## trigonal BrPPt (P3m1)
PBE+rVV10L results
remark: doubtful: the average over energy may be far from the value at the Fermi level itself, and can even change the other way
N(E) within ~0.4 eV of E<sub>F</sub>: 0.125 states/eV per atom

## trigonal SSeSn (P-3m1), selenium-site bismuth, site fraction 1/8
MACE-MPA-0 (machine-learned potential) results
remark: doubtful: it includes the strain energy of another functional's geometry
ΔE<sub>sub</sub>: 1.48 eV

## MoB2 (P63/mmc), neutral B vacancy (site 2 of 3), 48-atom cell
GGA-PBEsol results
N(E) within ~0.4 eV of E<sub>F</sub>: 0.294 states/eV per atom

## rhombohedral Al<sub>2</sub>GaS<sub>6</sub>Sc (R3), aluminum-site lead (site 2 of 2), site fraction 1/6
PET-MAD-S 1.6 (machine-learned potential) results
ΔE<sub>sub</sub>: 2.43 eV

## trigonal AlInN<sub>6</sub>Y<sub>4</sub> (P3m1)
PBE0@PBE results
theoretical maximum gap around the Fermi energy: 2.483 eV
theoretical occupied-unoccupied gap: 2.483 eV

## CdI2-type I<sub>2</sub>Mg (P-3m1), 2D sheet, layer count 3
LDA results
E<sub>vac</sub> − E<sub>CBM</sub>: 2.95 eV

## tetragonal ordered Zr<sub>0.5</sub>Ti<sub>0.5</sub>O<sub>2</sub> (I-4m2), (100) surface plane, t<sub>film</sub> = 7.8 Å
LDA+U results
remark: doubtful: it includes the strain energy of another functional's geometry
surface energy: 1.03 J m⁻²

## trigonal HfSSe (P3m1), 2D sheet, layer count 3
HSE06 results
remark: doubtful
IP: 6.16 eV

## GaAl2P3 (P3m1)
GGA-PBEsol results
theoretical E<sub>g</sub> (direct): 2.020 eV

## cubic FeSbTi (F-43m), titanium-site niobium, site fraction 1/8
RPBE results
remark: doubtful: it includes the strain energy of another functional's geometry
ΔE<sub>sub</sub>: 0.17 eV

## hexagonal BN (P-6m2), neutral nitrogen monovacancy (site 1 of 2), supercell size: 36 atoms
LDA results
remark: doubtful: the moment doesn't fit the electron count, so bands are partly filled on this k-mesh
M<sub>tot</sub> per cell: 0.835 Bohr magnetons
max. atomic spin moment m<sub>s</sub>: 0.033 Bohr magnetons

## orthorhombic ordered Sn<sub>0.25</sub>Si<sub>0.25</sub>Ge<sub>0.5</sub> (Pmn2<sub>1</sub>), neutral tin monovacancy, supercell size: 32 atoms
GGA-PBE results
N(E) within ~0.4 eV of E<sub>F</sub>: 0.222 states/eV per atom

## triclinic BrMoTe<sub>4</sub> (P-1), 2D sheet, layer count 2
LDA results
E<sub>vac</sub> − E<sub>CBM</sub>: 4.25 eV

## Zn3SiSe (P3m1)
LDA results
remark: doubtful: it includes the strain energy of another functional's geometry
heat of formation: 0.05 eV atom⁻¹

## Li2TaPO6 (R3), W substituting for P, 1 in 4
revTPSS results
theoretical maximum gap around the Fermi energy: 2.874 eV
theoretical occupied-unoccupied gap: 0.000 eV

## rhombohedral ordered Ga<sub>0.5</sub>Al<sub>0.5</sub>P (R3m), neutral gallium on the aluminum site, 28-atom supercell, elemental reference states
GGA-PBE results
defect formation energy: 0.42 eV

## galena (PbS) (Fm-3m), (001) surface, 8.9 Å film
HSE06@PBE results
E<sub>vac</sub> − E<sub>CBM</sub>: 3.34 eV
experiment: PbS (Fm-3m): electron affinity = 4.6 eV (300 K)

## triclinic ordered ZrSe<sub>0.75</sub>S<sub>1.25</sub> (P1)
r2SCAN+D3(BJ) results
heat of formation: -1.70 eV atom⁻¹

## tetragonal CdPb<sub>2</sub>Sn<sub>3</sub>Te<sub>6</sub> (P4/mmm), neutral cadmium on the tellurium site (next to 1 Cd, 1 Pb and 4 Sn), 24-atom supercell, elemental reference states
PET-OMat-S (machine-learned potential) results
defect formation energy: 1.28 eV

## orthorhombic Ge<sub>2</sub>NiPd (Pmc2<sub>1</sub>), (010) surface plane, t<sub>film</sub> = 18.0 Å
r²SCAN results
N(E) within ~0.2 eV of E<sub>F</sub>: 0.392 states/eV per atom

## clausthalite (PbSe)
LDA results
average volume per atom: 27.4 A^3/atom
experiment: volume = 28.67 Å³/atom (298 K, diffraction)

## orthorhombic Al<sub>2</sub>As<sub>2</sub>InP (Imm2), (100) surface plane, t<sub>film</sub> = 8.2 Å
AM05 results
theoretical E<sub>g</sub> (direct): 1.534 eV

## HfGa (P-6m2), (11-20) surface, 7.8 Å film
LDA results
remark: doubtful: it includes the strain energy of another functional's geometry
surface energy: 1.52 J m⁻²

## hexagonal GeMnPd (P-62m), (10-10) surface plane, t<sub>film</sub> = 16.2 Å
GGA-PBEsol results
surface energy: 1.60 J m⁻²

## hexagonal MgN<sub>2</sub>Sn (P-6m2), nitrogen-site sulfur (next to 3 Mg and 2 Sn), site fraction 1/16
SCAN results
N(E) within ~0.4 eV of E<sub>F</sub>: 0.045 states/eV per atom

## ordered WTe<sub>0.25</sub>S<sub>1.75</sub>, 2D sheet
GGA-PBE results
remark: doubtful
IP: 5.57 eV

## trigonal Cu<sub>2</sub>RuSc<sub>3</sub> (P-3m1)
GGA-PBE results
bulk modulus K: 105 GPa

## Ag, film, in (10-10) orientation,, ≈10 Å thick, Ag → Cu substitution at the outermost Ag sites
GGA-PBEsol results
mean NN distance: 2.692 Å
z<sub>max</sub> − z<sub>min</sub> of the atomic positions: 7.476 Å
nearest-neighbour distance from a substitution site to the rest of the slab: 2.577 Å

## chalcopyrite GeP<sub>2</sub>Zn (I-42d), (110) surface plane, t<sub>film</sub> = 3.9 Å
GGA-PBE results
theoretical E<sub>g</sub> (direct): 1.371 eV
experiment: bulk GeP2Zn (chalcopyrite, I-42d): smallest direct gap = 2.37 eV (300 K, A transition, pseudodirect material)

## AlPO4 (I-4)
MACE-MPA-0+D3(BJ) (machine-learned potential) results
average volume per atom: 15.4 A^3/atom
experiment: AlPO4 (P3221): volume = 12.88 Å³/atom (298 K, diffraction)

## triclinic GeSi<sub>3</sub>Ti<sub>2</sub>Zr<sub>2</sub> (P1), neutral silicon on the germanium site, supercell size: 32 atoms
LDA results
N(E) within ~0.4 eV of E<sub>F</sub>: 0.407 states/eV per atom

## NbP (I41md)
r²SCAN results
cell parameter a: 3.341 Å
length of lattice vector c: 11.44 Å
experiment: a = 3.335, c = 11.379 Å (non-centrosymmetric tetragonal, 300 K, powder XRD)